DFT results

compound	symmetry	case	method	remark	result	expt.
Cd5H6O8	R-3m	-	r2SCAN+rVV10	-	net magnetization 0.0 μB per atom	-
Cu–In alloy (In content: 0.15%, crystallite size: 33 nm, grain boundary type: Σ5(100) twist)	-	-	PBE activation and segregation energies in a Korhonen-type stress, solute and void model	-	log10 TTF (hours) 2.37	-
Nb4NiSn2Ti	I4/mcm	-	DFT (r2SCAN)	-	cell volume per atom 18 Å³ per atom	-
beryllium-doped BAs with a dopant concentration of 10^19.6 cm⁻³, grown at 900 °C and anion share 0.5	-	-	VASP (PBEsol with hybrid band edges)	in holes, at the solubility limit	log10 of the maximum achievable doping in cm⁻³ 19.22	-
GaSb (strain: +1.4%)	-	-	VASP (mBJ)	-	log10(direct Auger coefficient C_n) -28.56 cm⁶/s; energy offset of the lowest satellite valley (X or L) 0.231 eV	-
AgBiO2	P21/m	-	r2SCAN+rVV10	-	cell volume per atom 17 Å³ per atom	-
Si: the Si(001) surface with 2 As, 1 P and 1 H added, structure 9a0bad	-	-	our DFT code (PBEsol)	-	ΔE vs. initial structure 0.53 eV	-
CaAcNi4	F-43m	-	DFT (r2SCAN)	-	net magnetization 0.0 μB per atom	-
AgAlGeSe4	I-4	(101) surface	r2SCAN+rVV10	-	E_surf 0.6 J m-2	-
Na2SnTeO6	R3	-	r2SCAN+rVV10	-	cell volume per atom 13 Å³ per atom	Na2SnTeO6 (P21/c): volume = 11.35 Å³/atom (diffraction)
BaIr2GeSi	I4mm	(001) surface	DFT (r2SCAN)	-	E_surf 0.8 J m-2	-
Ag2NTi2	P-3m1	-	DFT (PBEsol)	-	density ρ 7.75 g/cm³; DOS at E_F 0.62 per eV per atom	-
B2MoP4	R3m	-	DFT (r2SCAN)	-	calculated energy band gap 0.9 eV	-
AlPt2	Fm-3m	(110) surface	DFT (PBE)	-	E_surf 1.6 J m-2	-
Ti3Ge	I-4	-	DFT (r2SCAN)	-	cell volume per atom 17 Å³ per atom	-
Cu4KSn2	R-3m	(0001) surface	RPBE	-	RPBE-calculated oxygen adsorption energy ΔE_O* 0.19 eV	-
As2Mg2Zn	P3m1	-	DFT (r2SCAN)	-	net magnetization 0.0 μB per atom	-
GaP with 1.2×10¹⁶ cm⁻³ Mg at +0.43% strain	-	-	VASP (r2SCAN)	-	binding energy 46.3 meV; root-mean-square radius √⟨r²⟩ 2.44 nm; freeze-out temperature 115 K	-
H/SH-modified Ge(111) (θ_H = 2/3, θ_SH = 1/3)	-	-	DFT (PBEsol)	-	reaction energy for surface grafting -0.118 eV per site	-
SnS doped to 10^18 cm⁻³ with sodium, grown at 700 °C in 10^−2.5 bar of hydrogen with the anion chemical potential a fraction 1 of the way from the anion-poor to the anion-rich limit, and subsequently annealed at 275 °C	-	-	our DFT code (r2SCAN)	hydrogen from H2 or its compound with the anion, whichever gives it the lower chemical potential; in holes, at the solubility limit	log10 of the maximum achievable doping in cm⁻³ 20.74	-
LiBaF3	Pm-3m	-	r2SCAN+rVV10	-	net magnetization 0.0 μB per atom	-
Be2N2Th	P-3m1	(01-11) surface	DFT (r2SCAN)	-	E_vac − E_F 2.7 eV	-
BiLiO2	P4/nmm	(001) surface	band alignment in G0W0 (on r2SCAN's bands)	-	G₀W₀ ionisation potential (IP) 5.01 eV; electron affinity χ of the lowest-energy surface from G_0W_0 3.13 eV	-
Ca3NPo	Pm-3m	-	r2SCAN+rVV10	-	E_f -1.1 eV/atom	-
Ba3CsF11Pb2	Cm	-	DFT (r2SCAN)	-	E_f -3.4 eV/atom	-
Si5Zr3	P-62m	-	DFT (r2SCAN)	-	cell volume per atom 17 Å³ per atom	-
BiF5Rb2	Cmcm	-	DFT (r2SCAN)	-	net magnetization 0.0 μB per atom	-
LaCoSn2	Cmcm	(110) surface, no spin	r2SCAN+rVV10	-	E_vac − E_F 3.4 eV	-
AlPPt5	P4/mmm	-	DFT (r2SCAN)	-	E_f -0.7 eV/atom	-
OSeU	P4/nmm	-	DFT (r2SCAN)	-	E_f -2.7 eV/atom	-
CdCeNi4	F-43m	H interstitial defect	DFT (r2SCAN)	-	H–host binding energy for a single guest atom 0.06 eV; ΔV_rel(H_i) 4.6 Å^3; H-induced change in net cell magnetic moment (one atom added) -0.14 μB	-
GaLiO4Zn2	Pmn21	-	r2SCAN+U, scaled to measurement	-	Mn²⁺ emission energy (r2SCAN+U) 2.38 eV	-